Computed values

Compound & Space group & Functional & Average volume per atom [Å^3/atom] & lab value \\
\hline
alpha-Cs$_{3}$Sb$_{2}$Cl$_{9}$ & P321, trigonal & r2SCAN+rVV10 & 32 & volume 33.68 Å³/atom (diffraction) \\
InTe & Fm-3m & rev-vdW-DF2 & 30 & volume 29.22 Å³/atom (diffraction) \\
Na$_{2}$In$_{2}$GeS$_{6}$ & Cc, monoclinic & optB88-vdW & 25 & volume 25.07 Å³/atom (293 K, diffraction) \\
SbF$_{3}$ & Ama2, orthorhombic & rev-vdW-DF2 & 16 & volume 16.76 Å³/atom (diffraction) \\